formula & space group & system & lab value & functional & remark & result \\
\hline
SiGe5C6(10-10) & P31m & slab thickness = 4.8 Å & - & rVV10 & doubtful: it includes the strain energy of another functional's geometry & surface energy γ 1.0 J/m2 \\
HfZr2Ni3Al3 & Amm2 & - & - & PET-OMat-S (machine-learned potential) & without LO-TO splitting & maximum zone-center phonon frequency (no LO-TO splitting) 328 cm⁻¹ \\
Hf2ZrS4Se2 & C2/m & - & - & vdW-DF-C09 & - & formation energy -1.7 eV per atom \\
SnGeSe2 & P2_1/m & ultrathin sheet, 1 layer thick & - & rev-vdW-DF2 & - & computed lowest direct band-gap energy E_dir 1.175 eV \\
Sn3Si5C4 & Pm & - & - & r²SCAN & - & mean atomic volume 16 Å^3/atom \\
Ga4TeSSe2 & P3m1 & - & - & r²SCAN+D3(BJ) & - & mean atomic volume 25 Å^3/atom \\
L10 CoNi & - & - & - & GGA-PBEsol & - & lattice constant a 2.422 Å; lattice constant c 3.536 Å \\
Si$_7$Ge$_5$N$_{16}$ & P1 & substitutional cerium on the germanium site (site 1 of 5), 1 out of 5 & - & MACE-MPA-0 (machine-learned potential) & - & substitutional energy -0.7 eV \\
NbMoC2 & P-3m1 & - & - & LDA & - & D(E) averaged from about 0.4 eV below to about 0.4 eV above EF 0.617 states/eV per atom \\
InGa3Al2P6 & P-4m2 & neutral P-on-Al antisite, 24-atom cell & - & GGA-PBEsol & - & avg. 1NN radial relaxation around the defect (+ outward, − inward) -0.001 Å; maximum atomic displacement in the host lattice 0.036 Å \\
Ni2AsBi & P-6m2 & - & - & GGA-PBEsol & - & lowest q = 0 optical phonon frequency ν_opt (minus sign if imaginary) 117.8 cm⁻¹ \\
Al3In3SbAs4P & Cm & - & - & RPBE & - & electron effective mass 0.05 m_e \\
Zr3Cu3AuPb2 & P-62m & - & - & GGA-PBEsol & - & mean atomic volume 19 Å^3/atom \\
anticotunnite cesium selenide & - & - & - & GGA-PBE & - & computed maximum bandgap in the neighbourhood of the Fermi energy 2.068 eV; computed energy separation between the highest filled and lowest empty states 2.068 eV \\
Si3As4 & P-43m & neutral interstitial H atom (H_i), 28-atom host supercell, Si-rich regime & - & PET-OMAD-S (machine-learned potential) & - & formation energy E_f 1.1 eV \\
Ga2Al3As3Sb2 & Cm & neutral As vacancy (V_As) (site 3 of 3), 30-atom cell, chemical potentials of the pure elements & - & PBE+D3(BJ) & doubtful: it includes the strain energy of another functional's geometry & formation energy E_f 2.7 eV \\
D0a MoNi3(100) & - & slab thickness = 8.5 Å & - & PW91 & - & D(E) averaged from about 0.2 eV below to about 0.2 eV above EF 0.970 states/eV per atom \\
C15 HfW2 & Fd-3m & Na at the Hf position (Na_Hf), 1/8 substitution & - & optB86b-vdW & doubtful: it includes the strain energy of another functional's geometry & substitutional energy 4.6 eV \\
Bh CoPt(11-20) & P-6m2 & slab thickness = 9.4 Å & - & LDA & - & total magnetic moment per atom 1.1 Bohr magnetons per atom \\
TiSnS4 & C2/m & sheet, 1 layer & - & PBE+D3(BJ) & - & mean NN distance 2.472 Å; thickness between the outermost atoms 2.923 Å; lattice constant a 3.516 Å; lattice parameter b 6.220 Å \\
CuSi2N3(110) & Cmc2_1 & slab thickness = 4.7 Å & - & GGA-PBEsol & - & ionization energy 5.7 eV \\
barium disilicide & P6/mmm & As at the Si position (As_Si), 1/24 substitution & - & GGA-PBEsol & - & lattice constant a 4.162 Å; lattice constant c 4.953 Å; average distance from the impurity site to the 3 nearest atoms 2.538 Å; atomic volume change ΔΩ/Ω0 1.795 % \\
BiSb3Se4Te2 & - & neutral Se vacancy (site 3 of 4) in a sheet, 20-atom cell & - & GGA-PBE & - & EA 4.5 eV \\
YNbO4 & P21 & (100) surface, 15.3 Å film & - & GGA-PBEsol & - & EA 4.2 eV \\
TiAu2(001) & I4/mmm & slab thickness = 16.9 Å & - & GGA-PBEsol & - & surface energy γ 2.0 J/m2 \\
zincblende boron arsenide(110) & - & slab thickness = 5.1 Å & - & GGA-PBEsol & doubtful & vacuum work function 5.6 eV \\
potassium zinc fluoride fluoroperovskite & - & - & static permittivity = 8.85 & GGA-PBE & - & static dielectric constant ε0 10 \\
LaFeNi4 & P-6m2 & - & LaFeNi4 (alloy, P6/mmm): ordered moment = 2.11 μB (for Fe, 20 K, neutron powder diffraction) & LDA & - & D(E) averaged from about 0.4 eV below to about 0.4 eV above EF 1.054 states/eV per atom; spin polarisation near the Fermi level -50.48 %; largest local spin magnetic moment μ_spin 2.655 μB \\
HfTiS2Se2 & P2/m & sheet, 2 layers & - & r²SCAN+D3(BJ) & - & mean NN distance 2.497 Å; thickness between the outermost atoms 9.120 Å; average layer-to-layer distance 6.000 Å \\
LuAP & Cm & neutral Lu vacancy (V_Lu) (7-fold site), supercell size: 30 atoms & - & GGA-PBE & - & M_tot per cell 3.001 μB; largest local spin magnetic moment μ_spin 0.361 μB \\
InAlO3 & R32 & W at the In position (W_In), 1/8 substitution & - & GGA-PBE & - & lattice constant a 5.240 Å; lattice constant c 13.71 Å; average distance from the impurity site to the 6 nearest atoms 2.133 Å; atomic volume change ΔΩ/Ω0 -0.406 % \\
Hf4Ti4C5 & C2/m & - & - & r²SCAN & - & formation energy -0.9 eV per atom \\